DFT results

MgZr6Al (P4/mmm)
functional: PET-OMat-S (machine-learned potential)
bulk elastic modulus: 85 GPa

Mn4Al4Si3Ge (I4mm)
functional: HSE06 hybrid DFT
remark: doubtful
average volume per atom: 15.6 A^3/atom

Ti4Ga3 (P6/mmm)
functional: SCAN+rVV10
average volume per atom: 15.4 A^3/atom

RbBC (P63/mmc)
functional: DFT-LDA
D(E) averaged from about 0.2 eV below to about 0.2 eV above EF: 0.107 states/eV per atom

MgSc2HfN4 (P2/m), uniaxial strain ∥ [100]: +1%
functional: HISS+SOC
average volume per atom: 11.2 A^3/atom

TaNiCo2Cu2 (Imm2)
functional: r2SCAN meta-GGA
average volume per atom: 12.0 A^3/atom

NaInTe2 (P-3m1)
functional: GGA-PBEsol
bulk elastic modulus: 32 GPa

La2InNiB2N2 (P-4m2)
functional: SevenNet-0 (machine-learned potential)
bulk elastic modulus: 144 GPa

CaLaPt2Zn2 (P-3m1)
functional: HSE06 hybrid DFT
bulk elastic modulus: 70 GPa

Sr2IrBiO6 (P-1), constrained to the Ba2IrBiO6 lattice
functional: GGA-PBEsol
magnetization M: 0.16 μB per atom

InAl2P2As (I-4m2), -4.5% biaxial (110) strain at constant perpendicular cell length
functional: GGA-PBEsol
elastic strain energy: 53.60 meV atom⁻¹
mean in-plane stress σ∥ (positive = tensile): -9.129 GPa

YPtSb (F-43m)
functional: HSE06 hybrid DFT
calculated band gap: 0.98 eV
expt.: band gap 0.16 eV (high-temperature resistivity)

Sc2Zr3Zn2 (R3m)
functional: PET-MAD-S 1.6 (machine-learned potential)
lowest q = 0 optical phonon frequency ν_opt (minus sign if imaginary): 74.76 cm-1

BeAl2SiN4 (I-42m)
functional: r2SCAN meta-GGA
remark: without LO-TO splitting
highest optical phonon frequency at Γ: 821 cm-1

CsCdP (P-6m2)
functional: PET-OMAD-S (machine-learned potential)
C44: 11.63 GPa
ν (Hill average): 0.218
polycrystalline longitudinal elastic wave velocity vl: 3.184 km/s
isotropic aggregate VS: 1.911 km/s
θD from elastic constants: 198.8 K

L12 Ni3Fe
functional: AM05
D(E) averaged from about 0.4 eV below to about 0.4 eV above EF: 0.910 states/eV per atom
spin polarisation in the vicinity of the Fermi level: -61.03 %
largest local magnetic moment (spin contribution): 2.855 μB
expt.: ordered moment 2.75 μB (for Fe, neutron diffraction)